Computed values

DFT-HSE06 gives tetragonal RhPdZnAl [P4mm, #99] (ε_[110] = -1.5%, uniaxial) a calculated band gap of 0.0 eV.
DFT (LDA) gives cubic Ti2WNi [Fm-3m, #225] (ε_[001] = +0.5%, uniaxial) a volume of 14 Å³/atom.
DFT-HSE06 predicts that Cu2GeS2Se [Imm2] (remark: without LO-TO splitting) has a top optical phonon of 412 cm-1.
DFT (LDA) gives rhombohedral BaIrCuZn [R3m, #160] a calculated band gap of 0.0 eV.
AM05 predicts that orthorhombic Zr6Ag3Al2In [Cmmm, #65] has a density of states within about 0.4 eV of the Fermi level of 0.776 states/eV per atom.
PET-OMAD-S (machine-learned potential) gives SrCN2 [C2/m] a volume of 17 Å³/atom. In experiments on SrCN2 (R-3m), the volume is 17.12 Å³/atom (293 K, diffraction).
DFT-PBEsol predicts that Zr2NbMo5 [C2/m] has a bulk modulus of 205 GPa.
GW (G0W0 from HSE06) gives rutile GeO2 (+2% strain along [001], no Poisson relaxation) a calculated band gap of 4.3 eV. When unstrained GeO2 (rutile, P42/mnm) is measured, the band gap is 4.68 eV (10 K, optical absorption).
DFT-r2SCAN gives orthorhombic Al3GaSb2Bi2 [Fmm2, #42] (-3% strain along [010], no Poisson relaxation) a lowest optical phonon at the zone centre (negative if imaginary) of 51.10 cm⁻¹.
PET-OMat-S (machine-learned potential) gives NbPd2Cu [P4/mmm] (remark: doubtful: the cell is unstable against strain in DFT) a shear modulus (Hill average) of 17.24 GPa, a Young's modulus (Hill average) of 49.82 GPa, an elastic constant C11 of 167.7 GPa, an elastic constant C12 of 146.8 GPa, an elastic constant C13 of 134.7 GPa and an elastic constant C33 of 184.1 GPa.
DFT-PBEsol predicts that trigonal AsNO [P32, #145] (lattice fixed to that of PNO) has a static permittivity of 10.
DFT-r2SCAN predicts that rhombohedral InAl4N2P3 [R3m, #160] (biaxially strained by +2% in the (10-10) plane) has a lattice constant a of 3.628 Å, a lattice constant c of 45.76 Å, a density of 3.228 g/cm³, a mean distance to the nearest neighbour of 2.114 Å, a shortest distance from N to its first shell of neighbours of 1.889 Å and a longest distance from N to its first shell of neighbours of 1.903 Å.